Computed values

rhombohedral ordered AlP0.75As0.25(11-20) surface [R3m], 7.9 Å film / PBE+D3(BJ) / calculated minimum direct band gap 1.542 eV
monoclinic AgP2 (silver diphosphide) [P21/c], Ge incorporated on the P sublattice (5-fold site), 1 in 16 / PET-OMat-S (machine-learned potential) / ΔE_sub 0.3 eV
monoclinic ScYO3 [C2/m], neutral Y-on-Sc antisite defect, 30-atom cell, from the pure elements / DFT (PBE) (remark: doubtful: it includes the strain energy of another functional's geometry) / formation energy 0.4 eV
orthorhombic InGa2As3(100) surface [Imm2], 6.1 Å film / DFT (PBE) / electron affinity 4.7 eV
tetragonal ordered Ge0.5Si2.5N4 [I-4], neutral missing Si atom (site 1 of 2), 28-atom cell / DFT (LDA) / mean radial shift ⟨Δr⟩ of the defect's first neighbours (negative if inward) 0.111 Å / max. displacement of host atoms 0.188 Å
trigonal In2GaSeS3 [P3m1] / rev-vdW-DF2 / average volume per atom 25 Å³ per atom
tetragonal Ga2AlN3 [I-4m2], neutral O interstitial, 30-atom cell / HSE06@PBE / calculated widest gap in the density of states around EF 3.529 eV / calculated electronic gap between occupied and empty levels 3.529 eV [expt.: Ga2AlN3 (alloy, P63mc): band gap = 4.09 eV (film, photoluminescence peak)]
trigonal Fe6SnGe2Si3 [P3m1] / DFT (r2SCAN) / net magnetic moment μ 0.9 μ_B/atom
orthorhombic ordered Zr0.5Ti0.5Si2 [F222] / PET-MAD-S 1.6 (machine-learned potential) / heat of formation -0.5 eV per atom
CrB-type calcium monosilicide(100) surface, 6.7 Å film / PET-OMat-S (machine-learned potential) / surface energy 0.9 J/m²
monoclinic Ti3PtSi4 [Pm], Zr incorporated on the Ti sublattice (site 3 of 3), 1 in 12 / MACE-MPA-0 (machine-learned potential) / ΔE_sub -0.1 eV
rhombohedral ordered Ga0.25Al0.75As [R3m] / DFT (LDA) / a-axis lattice constant 3.983 Å / unit cell dimension c 38.97 Å
tetragonal BaClBr(100) surface [P4/nmm], 12.3 Å film / rev-vdW-DF2 / electron affinity 2.8 eV
Zn3SSeTe [P3m1], neutral Zn-on-Te antisite, 24-atom cell, from the pure elements / PET-OMat-S (machine-learned potential) / formation energy 2.8 eV
hexagonal CoPd [P-6m2] / MEAM (force field) / average volume per atom 13 Å³ per atom
rhombohedral ordered AlP0.5As0.5(11-20) surface [R3m], 7.9 Å film / DFT (PBEsol) / calculated minimum direct band gap 1.483 eV